According to SevenNet-l3i5 (machine-learned potential), Sr2OsGa (R3m) (remark: without LO-TO splitting) has a highest Γ-point phonon frequency of 217 cm⁻¹.
According to r2SCAN, Ag$_{2}$BiAsO$_{6}$ (C2, No. 5) (remark: without LO-TO splitting) has a highest Γ-point phonon frequency of 639 cm⁻¹.
At the LDA level, Sr$_{2}$SeH$_{2}$ (I4/mmm, No. 139) (remark: without LO-TO splitting) shows a highest Γ-point phonon frequency of 964 cm⁻¹.
According to HISS, Ta$_{4}$Pd (Fmmm, No. 69) (remark: without LO-TO splitting) has a highest Γ-point phonon frequency of 186 cm⁻¹.
At the PET-OMat-S (machine-learned potential) level, ScAg$_{2}$Si$_{2}$ (I4/mmm, No. 139) (fixed EuAg$_{2}$Si$_{2}$ cell) (remark: without LO-TO splitting) shows a highest Γ-point phonon frequency of 456 cm⁻¹.
According to r2SCAN, InGe2NbO8 (I-4m2) (remark: without LO-TO splitting) has a highest Γ-point phonon frequency of 909 cm⁻¹.
At the r2SCAN level, Nb$_{2}$CuCS$_{2}$ (P3m1, No. 156) (under 2.5 GPa pressure) (remark: without LO-TO splitting) shows a highest Γ-point phonon frequency of 627 cm⁻¹.
According to r2SCAN, Re$_{3}$Si$_{4}$ (I4/mmm, No. 139) (remark: without LO-TO splitting) has a highest Γ-point phonon frequency of 436 cm⁻¹.
According to HSE06, InB3AsSb3 (P3m1) (remark: without LO-TO splitting) has a highest Γ-point phonon frequency of 679 cm⁻¹.
According to MACE-MPA-0 (machine-learned potential), LiBaScAs$_{2}$ (I$\bar{4}$m2, No. 119) (remark: without LO-TO splitting) has a highest Γ-point phonon frequency of 343 cm⁻¹.
According to r2SCAN, LaCo$_{2}$Al (R$\bar{3}$m, No. 166) (fixed LaPd$_{2}$Al cell) (remark: without LO-TO splitting) has a highest Γ-point phonon frequency of 316 cm⁻¹.
At the r2SCAN level, L12 Pt$_{3}$Ga (remark: without LO-TO splitting) shows a highest Γ-point phonon frequency of 194 cm⁻¹.
At the LDA level, VPt$_{2}$Ga (Fm$\bar{3}$m, No. 225) (remark: without LO-TO splitting) shows a highest Γ-point phonon frequency of 196 cm⁻¹.
At the PBEsol level, SiSe$_{2}$ (I$\bar{4}$2d, No. 122) (remark: without LO-TO splitting) shows a highest Γ-point phonon frequency of 443 cm⁻¹. When SiSe2 (bulk chain structure of edge-sharing tetrahedra, Ibam) is measured, the highest zone-centre phonon is 515 cm⁻¹ (Raman).
According to HSE06, Sc$_{2}$Te (I4/mmm, No. 139) ((001) biaxial strain, ε = +1.5%) (remark: without LO-TO splitting) has a highest Γ-point phonon frequency of 290 cm⁻¹.
According to PBEsol, PtAu$_{2}$ (C2/m, No. 12) (remark: without LO-TO splitting) has a highest Γ-point phonon frequency of 168 cm⁻¹.